{"formula": "TiNb3Al2C2", "sg": "P3m1", "xc": "r2SCAN", "line resistivity at 8 nm linewidth and 300 K (square cross-section, r2SCAN with any spin-orbit coupling correction) [μΩ-cm]": 27.7, "electron momentum relaxation time at 300 K (Drude model) [fs]": 15.07, "electrical resistivity due to phonon scattering at 77 K in the Ziman approximation, using r2SCAN with any correction for spin-orbit interaction [μΩ-cm]": 2.01, "ħω_p (r²SCAN) [eV]": 3.60, "r2SCAN phonon-limited temperature coefficient of resistivity α at 300 K with any correction for spin-orbit coupling [% per K]": 0.432, "r2SCAN electrical resistivity anisotropy ratio (max/min, including any SOC correction)": 5.08}
{"formula": "Li2SrSiO4", "sg": "I-42m", "xc": "r2SCAN", "lattice thermal conductivity along the a axis at 300 K from the Boltzmann transport equation with r2SCAN [W/m-K]": 5.61, "r2SCAN lattice thermal conductivity κ_L in the b direction at 300 K from the phonon Boltzmann equation [W/m-K]": 5.61, "r2SCAN BTE lattice thermal conductivity along c at 300 K [W/m-K]": 4.35, "r2SCAN BTE mean free path Λ_50 at 50% thermal conductivity accumulation at 300 K [nm]": 24.5, "κ_L (avg., isotopically pure, 300 K, r2SCAN-BTE) [W/m-K]": 5.25, "four-phonon contribution to the total scattering rate of heat-carrying phonons at 300 K (BTE, r2SCAN) [%]": 6.1}
{"formula": "YTaGe", "sg": "P4/nmm", "xc": "r2SCAN", "mean atomic volume [Å3/atom]": 21.1}
{"formula": "MgZn4Se5", "sg": "P3m1", "xc": "HSE06", "computed energy band gap [eV]": 2.57}
{"formula": "Sc4SiN3", "sg": "P63/mmc, No. 194", "xc": "r2SCAN", "formation energy [eV atom⁻¹]": -1.78}
{"formula": "Sr3Ni4In4 (110)", "sg": "I-43m, No. 217", "case": "spin-unpolarized", "xc": "PBEsol", "work function [eV]": 2.60}
{"formula": "LaGeSbO6", "sg": "P312, No. 149", "xc": "DD-RSH-CAM with spin-orbit coupling", "computed excess of the smallest direct bandgap over the fundamental bandgap at the DD-RSH-CAM level [eV]": 0.14}
{"formula": "Sc5SbTe4", "sg": "R-3m, No. 166", "xc": "r2SCAN", "net magnetization [Bohr magnetons per atom]": 0.00}
{"formula": "brownmillerite C2A", "case": "wavelength: 193, thickness: 2000, diameter: 80, bias: 5, gap: G0W0, bands: semilocal", "xc": "G0W0 from r2SCAN, without spin-orbit coupling", "computed photodiode band gap [eV]": 6.40}
{"formula": "CaLu2O4", "sg": "Fd-3m, No. 227", "xc": "HSE06", "mean atomic volume [Å3/atom]": 15.1, "measured": "CaLu2O4 (Pnma): volume = 13.29 Å³/atom (diffraction)"}
{"formula": "Sr6YAl(BO3)6", "sg": "R-3, No. 148", "xc": "r2SCANh, of the electrons alone, at long wavelengths", "birefringence": 0.015, "optical refractive index": 1.714}
{"formula": "Ba3ZnO4", "sg": "Pnma", "case": "(111) surface", "xc": "r2SCAN+rVV10", "remark": "perhaps lowered by a distortion", "surface energy per unit area [J/m^2]": 0.72}
{"formula": "InNbS2", "sg": "P-6m2", "xc": "r2SCAN", "ρ_ph(300 K) along the best-conducting direction (r2SCAN, SOC-corrected where applicable) [μΩ-cm]": 66.86}
{"formula": "YAlTeO6", "sg": "P-31c, No. 163", "xc": "r2SCAN", "formation energy [eV atom⁻¹]": -2.60}
{"formula": "tetragonal calcium titanium trioxide perovskite", "xc": "r2SCAN with the gap of HSE06, with independent particles", "k (film, λ = 532 nm)": 0.00, "film refractive index at 532 nm": 2.34}
{"formula": "orthorhombic zinc silicon nitride", "sg": "Pna21, No. 33", "xc": "HSE06", "phonon thermal conductivity along a at 300 K from the BTE with HSE06 force constants [W/m-K]": 51.24, "lattice thermal conductivity along the b axis at 300 K from the Boltzmann transport equation with HSE06 [W/m-K]": 52.09, "κ_L along c at 300 K (HSE06, phonon BTE) [W/m-K]": 61.07, "thermal-conductivity-weighted median phonon mean free path at 300 K from HSE06 BTE calculations [nm]": 693.7, "average isotopically pure lattice thermal conductivity at 300 K (BTE, HSE06) [W/m-K]": 56.67, "four-phonon scattering fraction for heat-carrying phonons at 300 K (BTE, HSE06) [%]": 3.4}
{"formula": "LaMnN3", "sg": "C2/m", "xc": "r2SCAN", "computed Kane energy at the minimum direct band gap [eV]": 0.02}
{"formula": "CaBe2P2", "sg": "P-3m1, No. 164", "xc": "ensemble Monte Carlo (on r2SCAN's valleys corrected by HSE06)", "electron drift mobility in the field direction from Monte Carlo simulation at 600 K [cm2/V·s]": 61, "average carrier energy for electrons at 600 K under a 100 kV/cm applied field [eV]": 0.094, "600 K electron v_avg from x = 0 to 50 nm under an applied field of 100 kV/cm [10⁷ cm/s]": 0.54, "electron drift velocity at 100 kV/cm and 600 K [10⁷ cm/s]": 0.55}
{"formula": "In3GaSb4", "sg": "I-42m, No. 121", "xc": "r2SCAN+rVV10", "B_0 [GPa]": 48}
{"formula": "Sc2TiO5", "sg": "Cmc21", "xc": "r2SCAN+U+rVV10", "rigidity modulus [GPa]": 71, "Young's modulus [GPa]": 188}
{"formula": "Ni3Te2", "sg": "P21/m", "xc": "r2SCAN+rVV10", "B_0 [GPa]": 88}
{"formula": "Ca2YO3", "sg": "Immm, No. 71", "xc": "r2SCAN", "B_0 [GPa]": 131}
{"formula": "MgHgTe2", "sg": "I-42d, No. 122", "case": "temperature: 300", "xc": "Boltzmann equation in PBEsol", "average lattice thermal conductivity at 300 K from the Boltzmann transport equation (PBEsol) [W/m-K]": 0.92, "phonon thermal conductivity κ_ph in the direction where it is lowest, from the Boltzmann equation with the PBEsol functional at 300 K [W/m-K]": 0.91, "ratio of κ_ph in the most conductive direction to that in the least conductive (300 K, Boltzmann equation, PBEsol)": 1.03, "average phonon linewidth-to-frequency ratio at 300 K from the Boltzmann transport equation with PBEsol [%]": 3.99, "fraction of lattice thermal conductivity due to wave-like tunneling at 300 K from the Boltzmann transport equation with PBEsol [%]": 8.66}
{"formula": "Zn5OS4", "sg": "I-4m2, No. 119", "xc": "Boltzmann equation in r2SCAN", "relative coherence contribution to the lattice thermal conductivity at 300 K (BTE, r2SCAN) [%]": 1.40, "r2SCAN anisotropy ratio (max/min) of the lattice thermal conductivity κ_L at 300 K": 1.27, "lattice thermal conductivity along the least conductive direction at 300 K (r2SCAN) [W/m-K]": 13.72, "mode-averaged phonon linewidth normalized by frequency at 300 K with the r2SCAN meta-GGA [%]": 2.1, "Tr(κ_L)/3 at 300 K from DFT (r2SCAN) and the Boltzmann transport equation [W/m-K]": 16.15}
{"formula": "LaSc3Te6", "sg": "C2", "case": "temperature: 300", "xc": "r2SCAN", "highest principal lattice thermal conductivity (LTC) at 300 K from an r2SCAN phonon BTE calculation [W/m-K]": 1.93, "κ_L (avg., isotopically pure, 300 K, r2SCAN-BTE) [W/m-K]": 1.61, "four-phonon contribution to the total scattering rate of heat-carrying phonons at 300 K (BTE, r2SCAN) [%]": 10.1, "r2SCAN BTE mean free path Λ_50 at 50% thermal conductivity accumulation at 300 K [nm]": 35.5, "lattice thermal conductivity along the a axis at 300 K from the Boltzmann transport equation with r2SCAN [W/m-K]": 1.91, "r2SCAN lattice thermal conductivity κ_L in the b direction at 300 K from the phonon Boltzmann equation [W/m-K]": 1.05}
{"formula": "MgRu4Si3", "sg": "P4/mmm, No. 123", "xc": "r2SCAN", "rigidity modulus [GPa]": 125, "Young's modulus [GPa]": 320}
{"formula": "BaCuO2", "sg": "Cmcm", "xc": "r2SCAN+U", "rigidity modulus [GPa]": 36, "Young's modulus [GPa]": 95}
{"formula": "Ba6CeO8", "sg": "Fm-3m", "xc": "HSE06", "lattice thermal conductivity along the most conductive direction at 300 K from the Boltzmann transport equation with HSE06 [W/m-K]": 1.60}
{"formula": "Cu2BeGeS4", "sg": "I-4, No. 82", "case": "bands: hse06, direction: fastest, kelvin: 300, field: 100, length: 50", "xc": "ensemble Monte Carlo (on r2SCAN's valleys corrected by HSE06)", "peak electron drift velocity [10⁷ cm/s]": 0.80, "field E at which electron v_d reaches 90% of v_max [kV/cm]": 95, "electron velocity roll-off from the peak field E_p to 2E_p [%]": 9, "electron drift velocity at 100 kV/cm [10⁷ cm/s]": 0.73, "average electron energy at 100 kV/cm [eV]": 0.079, "electron v_avg from x = 0 to 50 nm under an applied field of 100 kV/cm [10⁷ cm/s]": 0.72}
{"formula": "Zr3GeN2", "sg": "P63/mmc", "xc": "r2SCAN", "ρ_ph(300 K) along the best-conducting direction (r2SCAN, SOC-corrected where applicable) [μΩ-cm]": 36.25}
{"formula": "In3S4", "sg": "Fd-3m, No. 227", "xc": "r2SCAN", "ρ_ph(300 K) along the best-conducting direction (r2SCAN, SOC-corrected where applicable) [μΩ-cm]": 145.25}
{"formula": "CuV2O6", "sg": "P-1", "case": "(10-1) surface", "xc": "r2SCAN+U", "VBM depth below vacuum [eV]": 7.40}